Within PBE+U, GeSiO₄ [#216] (remark: doubtful) is found to have a direction-averaged hole mass mh (harmonic mean) of 1.721 m_e.

PrTiO3 [R-3c] (+2% biaxial strain in the (0001) plane, other dimensions held) was studied in PET-OMat-S (machine-learned potential), where its energy relative to the unstrained structure equals 12.73 meV/atom and its ⟨σ∥⟩ (tension positive) equals 7.954 GPa.

Within PET-OMat-S (machine-learned potential), Fe₆PtMn [#123] is found to have a frequency of the lowest Γ-point optical mode (negative values denote imaginary frequencies) of 119.8 cm⁻¹.

Within DFT (PBE), MgCuO₂ [#156] is found to have an E_form of -1.53 eV/atom.

Within PBE+D3(BJ), CuBiSbCl [#160] (at 1 GPa) is found to have a computed lowest direct band-gap energy E_dir of 0.613 eV.

WVSe2Te2 [P-6m2] (spins ferromagnetic) was studied in rev-vdW-DF2, where its magnetization M equals 0.12 μ_B/atom.

beta-zirconium was studied in DFT (PBEsol), where its V/N equals 21.8 Å^3/atom. In experiments on Zr (Im-3m), the volume is 23.72 Å³/atom (diffraction).

Al₄PSb₃ [#25] (+2% biaxial strain in the (001) plane, other dimensions held) was studied in PW91, where its computed lowest direct band-gap energy E_dir equals 0.680 eV.